| Compound | Symmetry | Theory | Remark | Magnetic moment per atom [μ_B/atom] | experimental value |
|---|---|---|---|---|---|
| A15 Ti₃Ir | - | HSE06+D3 | - | 0.33 | - |
| europium indium phosphide (Eu₃In₂P₄) | Pnnm, No. 58 | LAK | - | 2.33 | - |
| rock-salt CoO | Fm-3m | B3LYP | in its own antiferromagnetic order | 0.00 | - |
| iron chromium oxide (FeCr₂O₄) | Fd-3m, No. 227 | rev-vdW-DF2 | - | 0.14 | saturation moment per atom 0.12 μB (spinel, 4 K) |
| szomolnokite (FeSO₄·H₂O) | - | BLYP | in its own antiferromagnetic order | 0.00 | - |
| CoSb₂O₆ | P4₂/mnm, No. 136 | rev-vdW-DF2 | in its own antiferromagnetic order | 0.00 | - |
| molybdenum nitride (Mo₂N) | I4₁/amd, No. 141 | vdW-DF-cx | - | 0.00 | - |
| pyrochlore Yb₂Ti₂O₇ | - | revPBE+D3 | - | 0.18 | - |
| δ-VN | - | rev-vdW-DF2 | - | 0.00 | - |
| rutile NiF2 | P42/mnm | PBEsol | in its own antiferromagnetic order | 0.00 | - |
| Y5Sn3 | P63/mcm | revPBE | - | 0.00 | - |
| uranium arsenide (UAs₂) | P4/nmm, No. 129 | r²SCANh | in its own antiferromagnetic order | 0.00 | - |
| chalcopyrite AgFeSe₂ | - | HSE06+D3 | in its own antiferromagnetic order | 0.00 | - |
| cubic Laves phase GdFe₂ | - | vdW-DF3-opt2 | - | 1.32 | saturation moment per atom 1.309 μB (polycrystal, 5 K, SQUID magnetometry) |
| EuCdGeSe₄ | Ama2, No. 40 | LDA | in its own antiferromagnetic order | 0.00 | - |
| gallium niobium sulfide (GaNb₄S₈) | F-43m, No. 216 | B3LYP | - | 0.00 | - |
| columbite MnNb₂O₆ | - | PBE | in its own antiferromagnetic order | 0.00 | - |
| rhodochrosite (MnCO3) | R-3c | optB88-vdW | in its own antiferromagnetic order | 0.00 | - |
| rock salt CeN | - | revTPSS | - | 0.15 | - |
| AlB2-type MnB₂ | - | LAK | in its own antiferromagnetic order | 0.00 | saturation moment per atom 0.0833 μB (AlB2 type, bulk magnetic measurements) |
| iron pyrite (FeS₂) | - | OFR2 | - | 0.00 | - |
| Ni2ZrAl | Fm-3m | BLYP | - | 0.00 | - |
| Cr2O3 | R-3c | optB88-vdW | in its own antiferromagnetic order | 0.00 | - |
| skutterudite CeOs₄P₁₂ | - | SCAN | - | 0.00 | - |